Formula & Symmetry & System & Method & Remark & Result & expt. \\
\hline
MgLu2SiO6 & R-3 & - & DFT-r2SCAN & doubtful: two programs disagree under PBEsol & birefringence (ne − no) -0.035 & - \\
Li2AlInSe4 & I-4 & - & DFT-HSE06 & - & calculated Eg^dir 3.204 eV; harmonic average of the effective mass of holes over crystal directions 0.654 mₑ; GH 17.49 GPa; E_Hill 45.28 GPa; C11 50.89 GPa; C12 24.91 GPa & - \\
BaGaTaO5 & C2/c & - & MACE-MPA-0 (machine-learned potential) & - & formation energy from the elements -2.81 eV atom⁻¹ & - \\
Zn2PN3 & Cmc21 & +1% uniaxial strain along [100] & DFT-HSE06 & - & calculated bandgap 4.15 eV & unstrained Zn2PN3 (Cmc21): band gap 3.7 eV (powder, diffuse reflectance) \\
ordered Cd0.8Hg0.2Te & R3m & - & DFT-PBEsol & - & lowest optical phonon frequency at Γ (imaginary shown as negative) 18.16 cm-1 & - \\
AuLaO2 & P21/m & - & DFT-HSE06 & - & mean atomic volume 19.3 A^3/atom & - \\
Ni5Sn & Cmmm & - & r²SCAN-L & doubtful: the cells may be in different spin or electronic states, so their differences needn't come from the stated change & density of states N(E) averaged over approximately EF ± 0.4 eV 1.432 states/eV per atom & - \\
MnRh2Al3 & P4/mmm & under biaxial strain of -1.5% in the (001) plane & DFT-PBEsol & - & mean atomic volume 12.7 A^3/atom & - \\
cubic MgO2 & - & -3% uniaxial deformation along [001] & DFT-r2SCAN & - & E(ε) − E(0) 6.531 meV atom⁻¹; axial stress under uniaxial loading (tensile positive) -7.512 GPa & - \\
Ba2BiNbO6 & R-3 & under biaxial strain of +2% in the (0001) plane & DFT-PBEsol & without LO-TO splitting & highest Γ-point phonon frequency 715 cm-1 & - \\
BaRh6Si4 & P-6m2 & - & DFT-HSE06 & - & mean atomic volume 14.9 A^3/atom & - \\
beta-BaZrF6 & - & - & HSE06+BSE & - & electron–hole binding energy of the lowest direct excitonic state 2.441 eV; lowest optically allowed excitonic transition energy 6.912 eV; refractive index at 589 nm including excitonic effects 1.616 & - \\
CsSnSb & R3m & lattice parameters set to RbSnSb values & DFT-HSE06 & - & calculated Eg^dir 0.682 eV & - \\
ZrMoSe4 & C2/m & - & DFT-r2SCAN & - & density of states N(E) averaged over approximately EF ± 0.2 eV 0.294 states/eV per atom; spin polarization near the Fermi level 89.52 %; largest local magnetic moment (spin contribution) 1.742 μB & - \\
LiSrZnF6 & P312 & - & PET-MAD-S 1.6 (machine-learned potential) & - & mean atomic volume 13.4 A^3/atom & - \\
Au2Ge2BiSb & Pm & - & WC & doubtful: it includes the strain energy of another functional's geometry & formation energy from the elements 0.02 eV atom⁻¹ & - \\